DFT results

At the PET-OMat-S (machine-learned potential) level, ErHfC4 (Pmmm) (+1.5% biaxial strain in the (010) plane) shows a volume of 10.5 Å³/atom. At the r2SCAN meta-GGA level, LiAu2As2 (I4/mmm) shows a volume of 20.7 Å³/atom. Experimentally, unstrained K2ReBr6 (Fm-3m) has a volume of 31.65 Å³/atom (diffraction). At the MACE-MPA-0 (machine-learned potential) level, antifluorite dipotassium hexabromorhenate (+1% (111) biaxial strain) (remark: not the ground state) shows a volume of 34.7 Å³/atom. At the PBE+D3(BJ) level, Mo2WNbS8 (P3m1) (+0.75% (0001) biaxial strain) shows a volume of 17.8 Å³/atom. At the GGA-PBE level, SnGeSb4Te8 (Cm) (uniaxial [001] strain of -2%) shows a volume of 34.0 Å³/atom. According to GFN1-xTB (tight binding), Al2InBP4 (R3m) has a volume of 20.3 Å³/atom. At the r2SCAN meta-GGA level, SnAuCdLi (F-43m) shows a volume of 19.2 Å³/atom. According to GGA-PBE, niobium monophosphide (NbP) (P-6m2) (+0.75% (0001) biaxial strain) has a volume of 16.3 Å³/atom. According to RPBE, Ag2AuSb (P3m1) has a volume of 21.1 Å³/atom. At the GGA-PBEsol level, VWN2 (P-3m1) shows a volume of 9.2 Å³/atom. At the PET-OMat-S (machine-learned potential) level, Al6ZnSiN8 (Pm) (-0.75% (010) biaxial strain) shows a volume of 10.5 Å³/atom. According to PBE+D3(BJ), AlB5N6 (P-6m2) has a volume of 10.2 Å³/atom. According to GFN1-xTB (tight binding), AlGa3O6 (Cm) (uniaxial [010] strain of -1.6%) has a volume of 11.0 Å³/atom. According to PET-OMAD-S (machine-learned potential), ScLa2Ca (P-3m1) has a volume of 33.0 Å³/atom. At the MACE-MPA-0 (machine-learned potential) level, AlHf (P-6m2) shows a volume of 19.4 Å³/atom. At the GGA-PBE level, Sn4S7Se (R3m) shows a volume of 24.9 Å³/atom. At the GGA-PBE level, AlFe3O6 (R3) (uniaxial [0001] strain of +1.6%) shows a volume of 9.9 Å³/atom. According to MACE-MPA-0 (machine-learned potential), Ba2TiSnO6 (P4mm) has a volume of 14.0 Å³/atom. When Ta2O5 (Pmmm) at ambient pressure is measured, the volume is 12.73 Å³/atom (diffraction). At the GGA-PBEsol level, ditantalum pentoxide (Ta2O5) (Cmmm) (at 2.5 GPa) shows a volume of 13.7 Å³/atom. According to GGA-PBEsol, KMoS2 (P-1) (+2% uniaxial strain along [100]) has a volume of 19.2 Å³/atom. According to PBE+D3(BJ), In2SeS (R3m) has a volume of 27.5 Å³/atom. According to PBE+D3(BJ), Sn3CuO4 (P4mm) (-0.8% biaxial strain in the (100) plane) has a volume of 16.7 Å³/atom. According to GGA-PBE, CoHfGe2Si2 (R3m) (-2% (11-20) biaxial strain) has a volume of 16.1 Å³/atom. At the PBE+D3(BJ) level, BaCdF2Cl2 (R-3m) shows a volume of 24.5 Å³/atom.